{"formula": "NbTaGa6", "sg": "C2/m", "xc": "PET-MAD-S 1.6 (machine-learned potential)", "remark": "without LO-TO splitting", "highest zone-center phonon frequency [cm-1]": 244}
{"formula": "YAl3O6", "sg": "R3", "xc": "MACE-MPA-0 (machine-learned potential)", "remark": "without LO-TO splitting", "highest zone-center phonon frequency [cm-1]": 735}
{"formula": "rutile GeO2", "sg": "P42/mnm", "case": "at 4 GPa", "xc": "DFT-LDA", "remark": "without LO-TO splitting", "highest zone-center phonon frequency [cm-1]": 862, "observed": "GeO2 (rutile-type, P42/mnm) at ambient pressure: highest zone-centre phonon = 873 cm⁻¹ (300 K, micro-Raman spectroscopy)"}
{"formula": "Al3P2Sb", "sg": "P3m1", "xc": "PET-OMat-S (machine-learned potential)", "remark": "without LO-TO splitting", "highest zone-center phonon frequency [cm-1]": 417}
{"formula": "BAlP2", "sg": "P-4m2", "xc": "GGA-PBE", "remark": "without LO-TO splitting", "highest zone-center phonon frequency [cm-1]": 656}
{"formula": "TaMoN2", "sg": "P-3m1", "xc": "GGA-PBE", "remark": "without LO-TO splitting", "highest zone-center phonon frequency [cm-1]": 560}
{"formula": "wurtzite InAs", "sg": "P63mc", "xc": "GGA-PBEsol", "remark": "without LO-TO splitting", "highest zone-center phonon frequency [cm-1]": 213, "observed": "InAs (P63mc): highest zone-centre phonon = 217.2 cm⁻¹ (nanostructure, 78 K, Raman scattering)"}
{"formula": "CuS", "sg": "P42/mmc", "case": "at 20 GPa", "xc": "GGA-PBE", "remark": "without LO-TO splitting", "highest zone-center phonon frequency [cm-1]": 414, "observed": "CuS (P63/mmc): highest zone-centre phonon = 475 cm⁻¹ (film, Raman spectroscopy)"}